DFT results

## CoFeB2 (Pmc21, No. 26), (102) slab
r²SCAN results
surface energy: 2.20 J/m2

## cerium(IV) silicate (CeSiO4) (I41/amd, No. 141)
r2SCAN+rVV10 results
volume: 12.6 Å³/atom
lab value: volume = 12.49 Å³/atom (diffraction)

## X2-Lu2SiO5 (C2/c), temperature: 300, mass of: Lu, mass: 45.0
Boltzmann equation in r2SCAN, with Lu's mass set to 45 results
share of the lattice thermal conductivity that is tunnelling between modes at 300 K by the Boltzmann equation in r2SCAN, with one element's mass changed: 15.40 %
share of the heat-carrying phonons' scattering that is by four-phonon collisions at 300 K by the Boltzmann equation in r2SCAN, with one element's mass changed: 9.1 %
free path beyond which half of the heat is carried at 300 K by the Boltzmann equation in r2SCAN, with one element's mass changed: 21.4 nm
lattice thermal conductivity along a at 300 K by the Boltzmann equation in r2SCAN, with one element's mass changed: 4.53 W/(m K)
lattice thermal conductivity along b at 300 K by the Boltzmann equation in r2SCAN, with one element's mass changed: 4.83 W/(m K)
lattice thermal conductivity along c at 300 K by the Boltzmann equation in r2SCAN, with one element's mass changed: 4.32 W/(m K)

## YMgAg (P-62m), (21-31) surface
r²SCAN results
surface energy: 1.11 J/m2

## Sc5AsS5 (C2/m, No. 12)
r²SCAN results
volume: 19.7 Å³/atom

## Ni7Ge (Fm-3m)
PBEsol results
bulk modulus: 224 GPa

## Cd2SiS4 (I-42m)
a model fitted to full electron-phonon transport (PBEsol, on bands fitted to HSE06's) results
best power factor with electrons, as a mean over directions, by a model fitted to full matrix elements: 3.4 μW/(cm K²)

## MnCuAg2O4 (C2/m, No. 12), temperature: 300, grain: 20
r2SCAN+U results
share of the heat-carrying phonons' scattering that is by four-phonon collisions at 300 K by the Boltzmann equation in r2SCAN+U: 16.6 %
free path beyond which half of the heat is carried at 300 K by the Boltzmann equation in r2SCAN+U: 31.1 nm

## wadeite-type ZrRb2Si3O9
r²SCAN results
shear modulus: 47 GPa
Young's modulus: 114 GPa

## V5Ba5O14 (P-3m1, No. 164)
r²SCAN results
largest atomic moment: 1.66 μB
magnetisation: 0.03 T
lead of parallel spins over the best other order: -4 meV per magnetic atom

## Al5Co2 (P63/mmc, No. 194)
r²SCAN results
shear modulus: 95 GPa
Young's modulus: 231 GPa

## K3BrCl2 (P-3m1, No. 164), (10-13) slab
r2SCAN+rVV10 results
surface energy: 0.28 J/m2

## SnPb4TeS4 (R3m, No. 160)
strained cells' levels (r2SCAN, without spin-orbit coupling) results
holes' deformation potential: 4.1 eV

## silicon monoselenide (SiSe) (Pmna, No. 53), (010) slab
r²SCAN results
surface energy: 0.01 J/m2

## chalcopyrite BeSiAs2 (I-42d, No. 122)
Boltzmann equation in r2SCAN+rVV10 results
share of the lattice thermal conductivity that is tunnelling between modes at 300 K by the Boltzmann equation in r2SCAN: 0.34 %
ratio of the best direction's lattice thermal conductivity to the worst's at 300 K by the Boltzmann equation in r2SCAN: 1.02
lattice thermal conductivity in its worst direction at 300 K by the Boltzmann equation in r2SCAN: 126.28 W/(m K)
mean width of the phonons, as a share of their frequency, at 300 K by the Boltzmann equation in r2SCAN: 0.20 %
mean lattice thermal conductivity at 300 K by the Boltzmann equation in r2SCAN: 127.09 W/(m K)

## Ga5As3Te3 (Cm)
r2SCAN+rVV10 results
shear modulus: 33 GPa
Young's modulus: 83 GPa